Q: What does GGA-PBEsol give for SrCaCdAsSb (space group Cmc2₁)?
A: The atomic volume is 28.4 A^3/atom.

Task: estimate the r²SCAN result for BaSrCd₄In₂Ga₂ (space group Amm2).
Answer: atomic volume 26.2 A^3/atom

Task: estimate the BEEF-vdW result for AuZn₅ (space group P6̄2m).
Answer: atomic volume 15.8 A^3/atom

Q: What does r2SCAN+rVV10 give for Ta₂V₃Fe (space group R3̄m)?
A: The atomic volume is 14.2 A^3/atom.

Task: estimate the PBEsol+D3 result for CuC₂NH₂Br (space group P1̄).
Answer: atomic volume 12.7 A^3/atom
In the lab, it shows a volume of 13.89 Å³/atom (120 K, diffraction).

Q: What does HSE12s give for Mn2N (space group P63/mmc) (+2.4% biaxial strain in the (0001) plane)?
A: The atomic volume is 9.1 A^3/atom.

Task: estimate the GGA-PBEsol result for TiTaAl4 (space group Amm2).
Answer: atomic volume 15.7 A^3/atom

Q: What does PET-OMAD-S (machine-learned potential) give for InAl4N5 (space group I-4)?
A: The atomic volume is 11.3 A^3/atom.

Q: What does r²SCAN give for stannite Cu₂ZnSnS₄ (+1.5% [100] uniaxial strain)?
A: The atomic volume is 19.9 A^3/atom.
In the lab, unstrained Cu2ZnSnS4 (I-4) shows a volume of 20.02 Å³/atom (293 K, diffraction).

Q: What does PET-MAD-S 1.6 (machine-learned potential) give for Al₅P₂As₃ (space group I4̄m2) (under 6 GPa)?
A: The atomic volume is 20.4 A^3/atom.

Q: What does r²SCAN give for Li₂ZnSiSe₄ (space group I4̄)?
A: The atomic volume is 22.7 A^3/atom.

Task: estimate the r²SCAN result for NbN (space group I4₁md).
Answer: atomic volume 10.9 A^3/atom
As measured, NbN (Fm-3m) has a volume of 10.50 Å³/atom (diffraction).

Task: estimate the GGA-PBEsol result for In₅N₂As₃ (space group Imm2).
Answer: atomic volume 22.2 A^3/atom

Task: estimate the r²SCAN result for cristobalite-type AlPO₄ (space group I4̄) (+0.75% [100] uniaxial strain).
Answer: atomic volume 15.6 A^3/atom
When unstrained AlPO4 (P3121) is measured, the volume is 12.89 Å³/atom (diffraction).

Task: estimate the PET-OMAD-S (machine-learned potential) result for Ba₂TlSbO₆ (space group I4/m).
Answer: atomic volume 14.9 A^3/atom

Q: What does optPBE-vdW give for GeSi3 (space group P-4m2) (+0.75% biaxial strain in the (001) plane)?
A: The atomic volume is 21.5 A^3/atom.

Q: What does GGA-PBEsol give for Cu2InGaTe4 (space group I-42m)?
A: The atomic volume is 28.1 A^3/atom.

Task: estimate the r²SCAN result for BeCdSe₂ (space group Cm).
Answer: atomic volume 22.3 A^3/atom

Q: What does GGA-PBEsol give for Al₄NP₂As (space group R3m) (under 6 GPa)?
A: The atomic volume is 17.3 A^3/atom.

Task: estimate the GGA-PBEsol result for RhCu₅ (space group P2/m).
Answer: atomic volume 11.8 A^3/atom

Task: estimate the LDA result for KLiMg₂As₂ (space group P4mm).
Answer: atomic volume 23.1 A^3/atom

Q: What does mBEEF give for Rb₂RuClBr₅ (space group I4mm) (remark: doubtful: the cell isn't fully relaxed)?
A: The atomic volume is 32.8 A^3/atom.

Q: What does MS0 give for Ni5PdB6 (space group Cm)?
A: The atomic volume is 9.0 A^3/atom.

Q: What does r²SCAN give for Ti4RhCu3 (space group P4mm)?
A: The atomic volume is 14.4 A^3/atom.

Q: What does SevenNet-0 (machine-learned potential) give for NbCo₃Al₂ (space group P4/mmm) (under 10 GPa)?
A: The atomic volume is 12.1 A^3/atom.

Q: What does HSE give for AgHg2AlS4 (space group I-42m)?
A: The atomic volume is 23.6 A^3/atom.

Q: What does r²SCAN give for HgCd3O4 (space group Pmmm) (-1.5% uniaxial strain along [010])?
A: The atomic volume is 13.3 A^3/atom.

Q: What does r2SCAN+SOC give for TiPt₄Al₃ (space group I4/mmm)?
A: The atomic volume is 14.8 A^3/atom.

Q: What does r²SCAN give for HfZr2Cu (space group P4/mmm) (+1.6% biaxial strain in the (001) plane)?
A: The atomic volume is 20.2 A^3/atom.

Task: estimate the GGA-PBEsol result for SnSi₂Ge₃N₈ (space group Pm).
Answer: atomic volume 12.4 A^3/atom

Task: estimate the HSE result for IrAgSn₄ (space group P4/mmm).
Answer: atomic volume 23.3 A^3/atom

Q: What does WC give for TlGeSbBr6 (space group P312)?
A: The atomic volume is 35.1 A^3/atom.